{"compound": "Cr₂CuPt₃", "space_group": "P4/mmm, no. 123", "method": "GGA-PBEsol", "energy of formation [eV per atom]": -0.19}
{"compound": "CoHgNi₂", "space_group": "P4/mmm, no. 123", "method": "PET-OMat-S (machine-learned potential)", "shear modulus (Hill average) [GPa]": 44.66, "Young's modulus (Hill average) [GPa]": 121.4, "elastic constant C11 [GPa]": 197.6, "elastic constant C12 [GPa]": 115.9, "elastic constant C13 [GPa]": 128.7, "elastic constant C33 [GPa]": 158.9}
{"compound": "chalcopyrite AGS", "method": "HSE06", "volume [Å³ per atom]": 21.7, "measured": "volume 21.30 Å³/atom (diffraction)"}
{"compound": "Zn2HfGeO6", "space_group": "R3", "method": "GGA-PBEsol", "remark": "doubtful", "hole mass (harmonic mean over directions) [m_e]": 3.637}
{"compound": "Sn3Si2", "space_group": "R-3m", "system": "-1% biaxial strain in the (0001) plane", "method": "r²SCAN", "lattice constant a [Å]": 4.284, "lattice constant c [Å]": 53.36, "density [g/cm³]": 4.843, "mean distance to the nearest neighbour [Å]": 2.551, "shortest distance from Si to its first shell of neighbours [Å]": 2.348, "longest distance from Si to its first shell of neighbours [Å]": 2.617}
{"compound": "USbSe", "space_group": "P4/nmm", "method": "r²SCAN", "net moment [μB per atom]": 0.95, "measured": "saturation moment per atom 0.56 μB (5 K, spontaneous moment from easy-axis magnetisation)"}
{"compound": "Au₂PbSn₃", "space_group": "P4̄m2, no. 115", "method": "GAM", "volume [Å³ per atom]": 29.0}
{"compound": "Co2FeNi3", "space_group": "P4/mmm", "method": "RPA@PBEsol", "remark": "doubtful: it includes the strain energy of another functional's geometry", "energy of formation [eV per atom]": -0.02}
{"compound": "GaO₆Y₃", "space_group": "Cmc2₁, no. 36", "system": "at 5 GPa", "method": "DD-RSH-CAM", "onset of strong absorption (10 per μm) [eV]": 7.608, "reflectance at 589 nm [%]": 8.720, "refractive index at 589 nm": 1.838, "extinction coefficient at 589 nm": 0.000, "refractive index at 193 nm": 2.089, "extinction coefficient at 193 nm": 0.000}
{"compound": "Cs₂S₄U", "space_group": "I4/mmm, no. 139", "method": "r2SCAN+D4", "remark": "without LO-TO splitting", "top optical phonon [cm⁻¹]": 353}
{"compound": "CuOBr", "space_group": "Pna21", "method": "r2SCAN+D3(BJ)", "calculated band gap [eV]": 0.00}
{"compound": "LiAlO₂ (lithium metaaluminate)", "space_group": "I4̄2d, no. 122", "system": "ordered variant in I4̄2d", "method": "rigid-ion Morse (force field)", "volume [Å³ per atom]": 9.8, "measured": "LiAlO2 (P41212): volume 10.43 Å³/atom (345 K, diffraction)"}
{"compound": "TaMoNiAl", "space_group": "F-43m", "system": "+1.5% uniaxial strain along [001], other dimensions held", "method": "LDA", "density of states within about 0.2 eV of the Fermi level [states/eV per atom]": 0.538, "mean Fermi velocity [10⁵ m/s]": 2.271}
{"compound": "BrCl₃CrO", "space_group": "P1, no. 1", "method": "r2SCAN0", "remark": "doubtful: a missing or small moment may come from starting with too little spin, or none", "calculated band gap [eV]": 1.21}
{"compound": "Cs₂F₅In", "space_group": "P4/mmm, no. 123", "method": "HSE06", "energy of formation [eV per atom]": -2.82}
{"compound": "C₄H₉NO₂Se", "space_group": "P1̄, no. 2", "method": "r2SCAN+D3(BJ)-ATM", "calculated smallest direct gap [eV]": 4.402}
{"compound": "Al₃AsGaN₃", "space_group": "P3m1, no. 156", "method": "WC", "density of states within about 0.2 eV of the Fermi level [states/eV per atom]": 0.159}
{"compound": "zinc aluminate spinel", "method": "MN12-SX", "calculated smallest direct gap [eV]": 5.974}
{"compound": "CoFe₂Pt₃", "space_group": "Pmm2, no. 25", "method": "PBEsol+DMFT", "calculated band gap [eV]": 0.00}
{"compound": "BrRhTe", "space_group": "R3m, no. 160", "method": "LDA", "volume [Å³ per atom]": 23.9}
{"compound": "Nb2V3Mo", "space_group": "R-3m", "method": "SevenNet-0 (machine-learned potential)", "remark": "without LO-TO splitting", "top optical phonon [cm⁻¹]": 198}
{"compound": "Cu2GeSe3", "space_group": "Cc", "method": "HSE06", "calculated band gap [eV]": 0.43, "measured": "band gap 0.81 eV (300 K, optical absorption edge)"}
{"compound": "LaRuCoSi2", "space_group": "I-4m2", "method": "AM05", "density of states within about 0.2 eV of the Fermi level [states/eV per atom]": 0.534}
{"compound": "Al2InGa5As7Sb", "space_group": "Pm", "system": "+1% uniaxial strain along [001]", "method": "GGA-PBEsol", "energy relative to the unstrained cell [meV/atom]": 0.800, "uniaxial stress, positive in tension [GPa]": 1.094}
{"compound": "ScSe₃Si", "space_group": "P3̄1m, no. 162", "system": "at the lattice parameters of ScSiTe₃", "method": "PET-OMAD-S+D3(BJ) (machine-learned potential)", "shear modulus (Hill average) [GPa]": 12.67, "Young's modulus (Hill average) [GPa]": 25.46, "elastic constant C11 [GPa]": 67.61, "elastic constant C12 [GPa]": 2.96, "elastic constant C13 [GPa]": -11.89, "elastic constant C33 [GPa]": 14.67}
{"compound": "MgZn4STe4", "space_group": "I-4m2", "system": "+4.5% uniaxial strain along [110], other dimensions held", "method": "GGA-PBEsol", "calculated band gap [eV]": 1.07}
{"compound": "As₂KORbSc₂", "space_group": "I4mm, no. 107", "method": "WC", "remark": "doubtful: it includes the strain energy of another functional's geometry", "energy of formation [eV per atom]": -1.53}
{"compound": "Ge₂Ni₂U", "space_group": "I4/mmm, no. 139", "method": "rVV10", "net moment [μB per atom]": 0.00}
{"compound": "CoFe₉MnPt", "space_group": "P4mm, no. 99", "method": "BEEF-vdW", "density of states within about 0.4 eV of the Fermi level [states/eV per atom]": 0.884, "spin polarisation near the Fermi level [%]": -13.07, "largest spin moment on one atom [μB]": 2.827}
{"compound": "Hf₂InMo", "space_group": "P4/mmm, no. 123", "method": "HSE06", "remark": "doubtful: it includes the strain energy of another functional's geometry", "energy of formation [eV per atom]": -0.29}
{"compound": "CrTa4NbB6", "space_group": "P2/m", "method": "GGA-PBEsol", "density of states within about 0.4 eV of the Fermi level [states/eV per atom]": 0.295, "shear modulus (Hill average) [GPa]": 168.0, "Young's modulus (Hill average) [GPa]": 415.1, "Poisson's ratio (Hill average)": 0.235, "longitudinal speed of sound in a polycrystal [km/s]": 6.540, "transverse speed of sound in a polycrystal [km/s]": 3.848}
{"compound": "Gd2Au2In", "space_group": "P4/mbm", "method": "r²SCAN", "lowest optical phonon at the zone centre (negative if imaginary) [cm⁻¹]": 49.71}